Sr2TiNbO6 (P4/mmm) by PET-MAD-S 1.6 (machine-learned potential) -> mean atomic volume 12.6 Å³/atom
W2TeReO12 (Pmmm) by DFT (r2SCAN) -> mean atomic volume 13.5 Å³/atom
NiSi2 (Fm-3m) by DFT-LDA -> mean atomic volume 12.8 Å³/atom [measured: volume = 13.17 Å³/atom (diffraction)]
Ga2AsSb (P-4m2) by DFT (PBE) -> mean atomic volume 21.8 Å³/atom
HfTaTi2Si4 (Pmmm) by PET-MAD-S 1.6 (machine-learned potential) -> mean atomic volume 15.5 Å³/atom
simple cubic antimony by DFT (PBEsol) -> mean atomic volume 29.3 Å³/atom [measured: volume = 31.55 Å³/atom (diffraction)]
Ag3CuI4 (P-43m), biaxial ε∥ = +1.6%, (110) plane by MACE-MPA-0 (machine-learned potential) -> mean atomic volume 34.8 Å³/atom
InAlO3 (R3m), -0.8% [0001] uniaxial strain by DFT (PBE) -> mean atomic volume 11.2 Å³/atom
SrNbO2S (P4/mmm) by LAK -> mean atomic volume 17.1 Å³/atom
SnZnS2 (P-6m2) by rev-vdW-DF2 -> mean atomic volume 27.9 Å³/atom
La2In (P63/mmc) by DFT (PBEsol) -> mean atomic volume 31.0 Å³/atom
3R-cuprous aluminate by PET-OMat-S (machine-learned potential) -> mean atomic volume 10.2 Å³/atom [measured: volume = 10.04 Å³/atom (diffraction)]
MgZnO2 (R-3m) by PBEsol+U -> mean atomic volume 9.5 Å³/atom
Gd2O2Te (I4/mmm) by DFT (PBEsol) -> mean atomic volume 19.2 Å³/atom [measured: volume = 19.67 Å³/atom (diffraction)]
post-perovskite calcium ruthenium trioxide by DFT (r2SCAN) -> mean atomic volume 11.1 Å³/atom [measured: CaRuO3 (Pnma): volume = 11.29 Å³/atom (diffraction)]
NaCo3C (Amm2) by DFT (PBE) -> mean atomic volume 11.1 Å³/atom
CsTiICl2 (P4/mmm) by DFT (PBEsol) -> mean atomic volume 29.2 Å³/atom
Pb2ZrTiO6 (Pmm2), +0.5% biaxial strain in the (010) plane by SevenNet-0 (machine-learned potential) -> mean atomic volume 14.6 Å³/atom
TiAlNb5Ru7 (Amm2) by PET-OMAD-S (machine-learned potential) -> mean atomic volume 15.0 Å³/atom
YInGa2O6 (P-3m1) by SevenNet-l3i5+D3(BJ) (machine-learned potential) -> mean atomic volume 12.2 Å³/atom
K2PtH6 (Fm-3m) by PET-OMat-S (machine-learned potential) -> mean atomic volume 15.4 Å³/atom
Ta4NbC5 (R-3m) by DFT (r2SCAN) -> mean atomic volume 11.2 Å³/atom
B20 nickel monosilicide, -1.5% [111] uniaxial strain by DFT (PBE) -> mean atomic volume 11.5 Å³/atom [measured: unstrained NiSi (Pnma): volume = 12.15 Å³/atom (diffraction)]
cubic zirconium oxysulfide by DFT (PBE) -> mean atomic volume 15.8 Å³/atom [measured: volume = 15.40 Å³/atom (diffraction)]